DSH run on K2NiF4-type Ca₂SiO₄ [I4/mmm], P = 4 GPa finished: theoretical band gap = 7.79 eV
HSE06 hybrid DFT run on Sr2Ca2Sb2Te [I4/mmm] finished: theoretical band gap = 1.03 eV
SCAN run on Pd₂CuGa [P4/mmm], +1.6% equibiaxial strain in (001), other strain components zero finished: theoretical band gap = 0.00 eV
HSE06 hybrid DFT run on TiW₂NiSi₄ [Pm] finished: theoretical band gap = 0.00 eV
DFT (PBEsol) run on Cd3STe2 [P1], on the lattice of Hg3STe2 finished: theoretical band gap = 0.00 eV
DFT-LDA run on Cd₃S₂Te [Immm] finished: theoretical band gap = 0.00 eV
r2SCAN meta-GGA run on Mg₂WMoN₄ [P6̄m2] finished: theoretical band gap = 0.70 eV
DFT (PBEsol) run on BaInVF6 [P3m1], spins parallel (remark: doubtful: the gap is so narrow that the bands may be crossed or inverted) finished: theoretical band gap = 0.08 eV
DFT (PBEsol) run on RbVBr₆ [F4̄3m], +1.5% [001] uniaxial strain finished: theoretical band gap = 0.17 eV
r2SCAN+rVV10 run on Co2Cu2In2BiSb [P1] finished: theoretical band gap = 0.00 eV
HSE06 hybrid DFT run on L12 TiRh₃, +5.4% shear deformation between [110] and [001] finished: theoretical band gap = 0.00 eV; vs measured: unstrained TiRh3 (Pm-3m): band gap = 0 eV (a metal, no gap)
HSEsol+SOC run on Zn2InAs2 [I4/mmm] finished: theoretical band gap = 0.00 eV
HSE06 hybrid DFT run on Y₅Ga₄ [C2/m] finished: theoretical band gap = 0.00 eV
HSE06 hybrid DFT run on Li2BeSiTe4 [P1], +4.5% biaxial strain in the (001) plane, other dimensions held finished: theoretical band gap = 1.43 eV
HSE06 hybrid DFT run on C₁₀ZnMn₂O₁₀ [P1̄] finished: theoretical band gap = 4.00 eV
HSE06 hybrid DFT run on NbPbAs [P4/nmm] finished: theoretical band gap = 0.00 eV
vdW-DF3-opt2 run on Ti₂InAl [P4/mmm], +1.6% equibiaxial strain in (100), other strain components zero finished: theoretical band gap = 0.00 eV
HSE06 hybrid DFT run on Mn₂Ga₂S₅ [P3̄m1], ferromagnetically ordered finished: theoretical band gap = 1.14 eV; vs measured: Mn2Ga2S5 (P-3m1): band gap = 1.58 eV (powder, diffuse reflectance)
HSE06 hybrid DFT run on GdVO4 [I41/amd], -2.4% uniaxial strain along [001], other dimensions held finished: theoretical band gap = 4.52 eV
r2SCAN meta-GGA run on PbZnS2 [I-42d] finished: theoretical band gap = 1.54 eV
WC run on Pd₄InSn₂Sb [I4/mmm] finished: theoretical band gap = 0.00 eV
r2SCAN+D3(BJ) run on SrPbBi₄O₈ [Cm] finished: theoretical band gap = 2.46 eV
HSE12 run on AuNi₂InSn₄ [P3̄m1], (112̄0)-plane biaxial strain: -0.5% finished: theoretical band gap = 0.00 eV
HSE06 hybrid DFT run on Y2IrPd3 [R-3m], at 4 GPa finished: theoretical band gap = 0.00 eV